Calculated properties

Q: What does HSE06 give for PtMg<sub>2</sub>Ca (Pnma, No. 62)?
A: The density of states within about 0.4 eV of the Fermi level is 0.408 states/eV per atom.

Task: estimate the HSE06 result for Al<sub>2</sub>Cu<sub>2</sub>Ag (P4/mbm, No. 127).
Answer: density of states within about 0.4 eV of the Fermi level 0.196 states/eV per atom

Task: estimate the PBEsol result for Pb substituting for Ag in Sc2IrAg (P4/mmm) (1 in 8).
Answer: density of states within about 0.4 eV of the Fermi level 0.605 states/eV per atom

Task: estimate the PBEsol result for Mn7VB8 (C2) (close pair).
Answer: density of states within about 0.4 eV of the Fermi level 0.735 states/eV per atom, spin polarisation near the Fermi level 25.02 %, net spin moment of the cell 18.39 μB, largest spin moment on one atom 1.543 μB and interaction energy of the pair (negative for attraction) -0.089 eV

Task: estimate the PBEsol result for Se substituting for Te in Zr5Te4 (I4/m) (1 in 12).
Answer: density of states within about 0.4 eV of the Fermi level 0.650 states/eV per atom

Q: What does HSE06 give for neutral H at an interstitial site in Zn<sub>15</sub>Rh (P312, No. 149) (48-atom supercell)?
A: The density of states within about 0.4 eV of the Fermi level is 0.184 states/eV per atom.

Q: What does PBEsol give for a neutral missing Se atom in Y<sub>6</sub>C<sub>3</sub>Se<sub>2</sub> (C2/m, No. 12) (33-atom supercell)?
A: The density of states within about 0.4 eV of the Fermi level is 0.491 states/eV per atom.

Task: estimate the AM05 result for Mn<sub>6</sub>ZrGe<sub>6</sub> (P6/mmm, No. 191).
Answer: density of states within about 0.4 eV of the Fermi level 0.613 states/eV per atom, spin polarisation near the Fermi level 6.49 % and largest spin moment on one atom 1.965 μB
When Mn6ZrGe6 (P6/mmm) is measured, the ordered moment is 2.15 μB (for Mn, 2 K, neutron powder diffraction).

Q: What does r²SCAN-L give for Y<sub>4</sub>BSe<sub>3</sub> (Cmmm, No. 65)?
A: The density of states within about 0.4 eV of the Fermi level is 0.286 states/eV per atom.

Q: What does HSE06 give for Sn<sub>3</sub>Rh<sub>5</sub> (Cmmm, No. 65)?
A: The density of states within about 0.4 eV of the Fermi level is 0.347 states/eV per atom.

Q: What does PBEsol give for a neutral Nb vacancy (site 2 of 2) in Ti4Nb3Pd (Pmmm) (32-atom cell)?
A: The density of states within about 0.4 eV of the Fermi level is 1.352 states/eV per atom.

Task: estimate the HSE06 result for a neutral Fe-on-Co antisite (next to 4 B, 3 Co, 5 Fe and 3 Ni) in Fe3Co4NiB4 (Cmm2) (36-atom cell).
Answer: density of states within about 0.4 eV of the Fermi level 0.236 states/eV per atom, spin polarisation near the Fermi level -2.75 %, net spin moment of the cell 44.63 μB and largest spin moment on one atom 3.001 μB

Task: estimate the r2SCAN result for Nb incorporated on the Zr sublattice (13-fold site) in ZnZr<sub>6</sub>N (P-1, No. 2) (1/18 substitution).
Answer: density of states within about 0.4 eV of the Fermi level 0.776 states/eV per atom

Q: What does PBEsol give for Ni substituting for Ir in NbIr (P4/mmm) (1 in 16)?
A: The density of states within about 0.4 eV of the Fermi level is 0.826 states/eV per atom.

Q: What does PBEsol give for La<sub>4</sub>SbSe<sub>2</sub>S (Imma, No. 74)?
A: The density of states within about 0.4 eV of the Fermi level is 0.528 states/eV per atom.

Q: What does HSE12 give for Zr incorporated on the Hf sublattice (8-fold site) in Ir<sub>3</sub>Hf<sub>5</sub> (P6<sub>3</sub>/mcm, No. 193) (1/20 substitution)?
A: The density of states within about 0.4 eV of the Fermi level is 0.637 states/eV per atom.

Task: estimate the HSE06 result for Sc5SeS4 (R-3m).
Answer: density of states within about 0.4 eV of the Fermi level 0.450 states/eV per atom

Task: estimate the PBEsol result for Ca incorporated on the Sr sublattice in Au<sub>4</sub>Sr<sub>2</sub>Ge<sub>3</sub>Sb (C222, No. 21) (1/6 substitution).
Answer: density of states within about 0.4 eV of the Fermi level 0.369 states/eV per atom

Q: What does r²SCAN+SOC give for a neutral V vacancy in Ca2VIr3 (P63/mmc) (36-atom cell)?
A: The density of states within about 0.4 eV of the Fermi level is 0.723 states/eV per atom.

Q: What does PBEsol give for Si incorporated on the Ge sublattice in IrBaGe (P4/nmm, No. 129) (1/16 substitution)?
A: The density of states within about 0.4 eV of the Fermi level is 0.604 states/eV per atom.

Q: What does N12 give for Pb incorporated on the Al sublattice in Al<sub>2</sub>YLa (P4/mmm, No. 123) (1/16 substitution)?
A: The density of states within about 0.4 eV of the Fermi level is 0.595 states/eV per atom.

Task: estimate the SOGGA result for a neutral Co-on-Cu antisite defect in CuCoRu<sub>2</sub> (P-6m2, No. 187) (36-atom supercell).
Answer: density of states within about 0.4 eV of the Fermi level 1.142 states/eV per atom, spin polarisation near the Fermi level 9.62 % and largest spin moment on one atom 1.163 μB

Task: estimate the BEEF-vdW result for Al<sub>5</sub>Co<sub>6</sub>Ta (Cmmm, No. 65).
Answer: density of states within about 0.4 eV of the Fermi level 0.507 states/eV per atom, spin polarisation near the Fermi level 31.86 % and largest spin moment on one atom 0.473 μB

Task: estimate the PBEsol result for P incorporated on the C sublattice in CoLa<sub>2</sub>MgC (P4/mmm, No. 123) (1/6 substitution).
Answer: density of states within about 0.4 eV of the Fermi level 0.726 states/eV per atom